Mo2NaO4 (P-1, triclinic)
functional: r2SCAN+U
bulk modulus B0: 70 GPa

Al12Cu12Sc5 (I-43m, cubic)
functional: DFT-PBEsol
bulk modulus B0: 111 GPa

Mn2Ta Laves phase
functional: DFT-r2SCAN
bulk modulus B0: 119 GPa

AlN2Ti (R-3m, rhombohedral)
functional: DFT-r2SCAN
bulk modulus B0: 281 GPa

zirconium monosilicide (I4_1/amd, tetragonal)
functional: DFT-r2SCAN
bulk modulus B0: 149 GPa

Fe5Te4 (P4mm)
functional: DFT-r2SCAN
bulk modulus B0: 35 GPa

NiO9Ti2Zn3 (P3c1, trigonal)
functional: DFT-r2SCAN
bulk modulus B0: 202 GPa

rhombohedral LaNiO3
functional: DFT-r2SCAN
bulk modulus B0: 187 GPa
experiment: bulk modulus 188 GPa (powder, room-temperature measurement)